First-principles data

RuCuAl4 (R-3m), (11-20) surface, 8.1 Å film; vdW-DF2; density of states within about 0.2 eV of the Fermi level: 0.468 states/eV per atom
PdTa$_2$S$_6$ (#12); LDA; density of states within about 0.2 eV of the Fermi level: 0.155 states/eV per atom
Ti$_2$Sb (#139), (001) surface, 22.2 Å thin film; PBE; density of states within about 0.2 eV of the Fermi level: 0.931 states/eV per atom
NiPd (#166), (11-20) surface, 6.7 Å thin film; PBE; density of states within about 0.2 eV of the Fermi level: 1.675 states/eV per atom; spin polarisation near the Fermi level: -78.14 %; largest spin moment on one atom: 0.927 μB
L12 Co$_3$Ti; PBEsol (remark: doubtful); density of states within about 0.2 eV of the Fermi level: 1.124 states/eV per atom; spin polarisation near the Fermi level: -70.82 %
NiIn4 (Ccce), (110) surface, 8.2 Å film; PBE (remark: doubtful); density of states within about 0.2 eV of the Fermi level: 0.523 states/eV per atom
B2 RuHf (#221), (110) surface, 6.8 Å thin film; vdW-DF-cx; density of states within about 0.2 eV of the Fermi level: 0.639 states/eV per atom
hcp Ni (#194); r²SCAN; density of states within about 0.2 eV of the Fermi level: 1.624 states/eV per atom; spin polarisation near the Fermi level: -82.19 %; largest spin moment on one atom: 0.768 μB; vs experiment: Ni (Fm-3m): ordered moment 0.6 μB (for Ni, reduced to saturation at 0 K)
Ni$_2$CaSi (#194), (10-10) surface, 10.3 Å thin film; PBE; density of states within about 0.2 eV of the Fermi level: 0.553 states/eV per atom
PbSiGe2 (Cm), (010) surface, 8.4 Å film; PBE (remark: doubtful); density of states within about 0.2 eV of the Fermi level: 0.208 states/eV per atom
In$_8$CuAu (#21), (010) surface, 11.9 Å thin film; PBEsol (remark: doubtful); density of states within about 0.2 eV of the Fermi level: 0.483 states/eV per atom
RuGe$_2$, film, in (111) orientation,, thickness ≈ 14 Å; PBE; density of states within about 0.2 eV of the Fermi level: 0.655 states/eV per atom
MnFeB8 (P2/m), (110) surface, 10.0 Å film; PBE (remark: doubtful); density of states within about 0.2 eV of the Fermi level: 0.249 states/eV per atom
Ag (C2/m), (100) surface, 5.9 Å film; PBEsol; density of states within about 0.2 eV of the Fermi level: 0.398 states/eV per atom
TiGeSi (#43), (010) surface, 10.8 Å thin film; PBEsol; density of states within about 0.2 eV of the Fermi level: 0.664 states/eV per atom
Al$_4$TaTi (#38), (010) surface, 3.9 Å thin film; r²SCAN; density of states within about 0.2 eV of the Fermi level: 0.517 states/eV per atom
CoMnSi (#62), (010) surface, 5.3 Å thin film; r²SCAN; density of states within about 0.2 eV of the Fermi level: 0.559 states/eV per atom; spin polarisation near the Fermi level: -5.49 %; largest spin moment on one atom: 3.558 μB
Mo$_2$W (#69), (010) surface, 9.0 Å thin film; PBE; density of states within about 0.2 eV of the Fermi level: 0.936 states/eV per atom
Nb$_2$Ta$_2$HfC$_5$ (#8), (010) surface, 4.5 Å thin film; PBE; density of states within about 0.2 eV of the Fermi level: 0.333 states/eV per atom
SrZnPF, (100) film, about 8 Å thick, with Ni for the outermost Zn; optB88-vdW; density of states within about 0.2 eV of the Fermi level: 0.301 states/eV per atom
TaNbAl6 (C2/m); LDA; density of states within about 0.2 eV of the Fermi level: 0.141 states/eV per atom
ZrPtGe2 (Pmn21), (010) surface, 18.6 Å film; r²SCAN+SOC; density of states within about 0.2 eV of the Fermi level: 0.398 states/eV per atom
ordered NiGe$_{0.5}$Si$_{0.5}$ (#26), (010) surface, 16.8 Å thin film; PBEsol; density of states within about 0.2 eV of the Fermi level: 0.426 states/eV per atom
Mo$_4$Nb$_3$ (#12); PBE; density of states within about 0.2 eV of the Fermi level: 0.548 states/eV per atom
Co (Fm-3m), (001) surface, 3.5 Å film; PBEsol; density of states within about 0.2 eV of the Fermi level: 1.256 states/eV per atom; spin polarisation near the Fermi level: -73.66 %; largest spin moment on one atom: 1.772 μB
TiN, (110) surface, 8.9 Å thin film; PBEsol; density of states within about 0.2 eV of the Fermi level: 0.379 states/eV per atom
TiTaO$_4$ (#65), (010) surface, 6.8 Å thin film; vdW-DF-C09 (remark: doubtful); density of states within about 0.2 eV of the Fermi level: 0.372 states/eV per atom; spin polarisation near the Fermi level: 61.68 %
NiCoSi$_2$ (#4); r²SCAN; density of states within about 0.2 eV of the Fermi level: 0.383 states/eV per atom
MoNb$_2$TiN$_4$ (#187), (11-20) surface, 4.4 Å thin film; PBEsol; density of states within about 0.2 eV of the Fermi level: 0.483 states/eV per atom
Pd$_2$PtFe$_3$ (#123), (110) surface, 3.8 Å thin film; PBE; density of states within about 0.2 eV of the Fermi level: 1.042 states/eV per atom; spin polarisation near the Fermi level: -70.68 %; largest spin moment on one atom: 3.100 μB
Ti$_2$CSi (#31), (100) surface, 7.5 Å thin film; r²SCAN+rVV10; density of states within about 0.2 eV of the Fermi level: 0.435 states/eV per atom
A7 Sb, (0001) surface, 7.4 Å thin film; PBE (remark: doubtful); density of states within about 0.2 eV of the Fermi level: 0.087 states/eV per atom